F6MgO2V2 (space group C2, monoclinic) was studied in SOGGA, where its calculated widest gap near the Fermi level equals 2.375 eV and its calculated gap between filled and empty levels equals 0.369 eV.

ordered Cd0.625Hg0.375Te (space group P-4, tetragonal) was studied in DD-r2SCANH+SOC, where its calculated widest gap near the Fermi level equals 0.705 eV and its calculated gap between filled and empty levels equals 0.705 eV.

Within DFT-PBEsol, a Zn atom occupying an Al lattice site (Zn_Al) (site 4 of 4) in Al4Ga3InN8 (space group P3m1, trigonal) (site fraction 1/12) is found to have a calculated widest gap near the Fermi level of 1.298 eV and a calculated gap between filled and empty levels of 0.000 eV.

In the lab, undoped AgAlO2 (3-layer polytype, R-3m) shows a band gap of 3.2 eV (powder, diffuse reflectance). Within DFT-HSE06, an As atom occupying an Ag lattice site (As_Ag) in delafossite silver aluminate (space group R-3m, rhombohedral) (site fraction 1/7) (remark: doubtful: a hybrid seldom loses a moment, so this one has probably kept a false state from its start) is found to have a calculated widest gap near the Fermi level of 1.417 eV, a calculated gap between filled and empty levels of 0.000 eV, a net spin moment of the cell of 0.000 μB and a largest spin moment on one atom of 0.000 μB.

A neutral Th vacancy in ThTa2O7 (space group P-1) (40-atom cell) was studied in DFT-PBEsol (remark: doubtful: it relaxed to a cell whose proportions differ from the given one's by over 8%), where its calculated widest gap near the Fermi level equals 2.374 eV and its calculated gap between filled and empty levels equals 0.093 eV.

A neutral Br monovacancy (V_Br) (2-fold site) in potassium tribromide (space group R-3m, rhombohedral) (32 atoms per supercell) was studied in DFT (LDA) (remark: doubtful: the moment doesn't fit the electron count, so bands are partly filled on this k-mesh), where its calculated widest gap near the Fermi level equals 1.789 eV and its calculated gap between filled and empty levels equals 0.000 eV.

Within DFT-PBEsol, ordered CdS0.2Te0.8 (space group Cm, monoclinic) is found to have a calculated widest gap near the Fermi level of 0.253 eV and a calculated gap between filled and empty levels of 0.253 eV.

A neutral Cu-on-Nb antisite in Cu3NbS2Te2 (space group Cmm2) (32-atom cell) was studied in DFT-HSE06, where its calculated widest gap near the Fermi level equals 1.193 eV and its calculated gap between filled and empty levels equals 0.099 eV.

Within DFT-HSE06, an In atom occupying a Cd lattice site (In_Cd) (site 2 of 7) in Cd7MgS4Se4 (space group P1, triclinic) (site fraction 1/14) is found to have a calculated widest gap near the Fermi level of 1.671 eV and a calculated gap between filled and empty levels of 0.000 eV.

When Cd0.2Zn0.8S (alloy, F-43m) is measured, the band gap is 3.25 eV (film, 190 nm, optical absorption). ordered Cd0.2Zn0.8S (space group Cm, monoclinic) was studied in DD-r2SCANH, where its calculated widest gap near the Fermi level equals 3.458 eV and its calculated gap between filled and empty levels equals 3.458 eV.

Measurements on undoped HfSiO4 (amorphous) find a band gap of 6.0 eV. An Ir atom occupying a Si lattice site (Ir_Si) in zircon-type hafnium silicate (site fraction 1/8) was studied in DFT-HSE06, where its calculated widest gap near the Fermi level equals 2.379 eV, its calculated gap between filled and empty levels equals 2.379 eV, its net spin moment of the cell equals 1 μB and its largest spin moment on one atom equals 0.470 μB.

Within DFT-HSE06, a neutral Mo monovacancy (V_Mo) in F3Li3MoO3 (space group R3, rhombohedral) (40 atoms per supercell) is found to have a calculated widest gap near the Fermi level of 5.263 eV and a calculated gap between filled and empty levels of 5.263 eV.

CdO4Sn3 (space group P21/m, monoclinic) was studied in EV93, where its calculated widest gap near the Fermi level equals 0.203 eV and its calculated gap between filled and empty levels equals 0.203 eV.

Within revPBE0, KNaO6Ru2 (space group C2/c, monoclinic) (remark: not the ground state) is found to have a calculated widest gap near the Fermi level of 3.130 eV, a calculated gap between filled and empty levels of 3.130 eV and a largest spin moment on one atom of 0.489 μB.

In experiments on undoped MgGeP2 (sphalerite, F-43m), the band gap is 2.0 eV. Within AK13, a Bi atom occupying a P lattice site (Bi_P) in magnesium germanium phosphide (space group I-42d, tetragonal) (Bi doping level: 12.5%) is found to have a calculated widest gap near the Fermi level of 1.852 eV and a calculated gap between filled and empty levels of 1.852 eV.

AsGa2In5Sb6 (space group P1, triclinic) was studied in CAM-B3LYP, where its calculated widest gap near the Fermi level equals 2.175 eV and its calculated gap between filled and empty levels equals 2.175 eV.